Computed values

| compound | space group | method | volume [Å3/atom] | observed |
|---|---|---|---|---|
| monoclinic VRb$_2$I$_4$Br$_2$ | C2/m, no. 12 | r2SCAN+U+rVV10 | 36.3 | - |
| SrRuIrSn2 | P4/nmm | DFT (r2SCAN) | 22.4 | - |
| tetragonal Pt$_{12}$Mn$_3$Sc | P4/mmm, no. 123 | DFT (r2SCAN) | 15.2 | - |
| CuC10N2H6I4Cl2 | P-1 | r2SCAN+rVV10 | 17.4 | volume 18.06 Å³/atom (293 K, diffraction) |
| trigonal Au$_3$AgY$_2$ | P$\bar{3}$m1, no. 164 | DFT (r2SCAN) | 21.3 | - |
| tetragonal AlVRh$_2$ | P4/mmm, no. 123 | DFT (r2SCAN) | 13.4 | - |
| orthorhombic Bi$_2$EuS$_4$ | Pnma, no. 62 | DFT (r2SCAN) | 24.8 | - |
| orthorhombic Yb$_2$BaLi$_4$As$_4$ | Immm, no. 71 | DFT (r2SCAN) | 21.1 | - |
| triclinic HfFrCl$_{14}$ | P1, no. 1 | r2SCAN+rVV10 | 30.1 | - |
| Sn3Se2S | Immm | r2SCAN+rVV10 | 25.9 | - |
| tetragonal Ga$_6$ZnHf | P4/mmm, no. 123 | DFT (r2SCAN) | 16.7 | - |
| orthorhombic ZnEuCsO$_3$ | Cmcm, no. 63 | DFT (r2SCAN) | 18.8 | - |
| tetragonal Pt$_2$YSi$_2$ | I4/mmm, no. 139 | DFT (r2SCAN) | 17.1 | - |
| tetragonal Ir$_3$Rh$_{12}$Cr | P4/mmm, no. 123 | DFT (r2SCAN) | 13.8 | - |
| Ag4HgCl8 | P-1 | r2SCAN+rVV10 | 24.6 | - |
| monoclinic Ti$_2$ScRbO$_6$ | C2/c, no. 15 | DFT (r2SCAN) | 16.6 | - |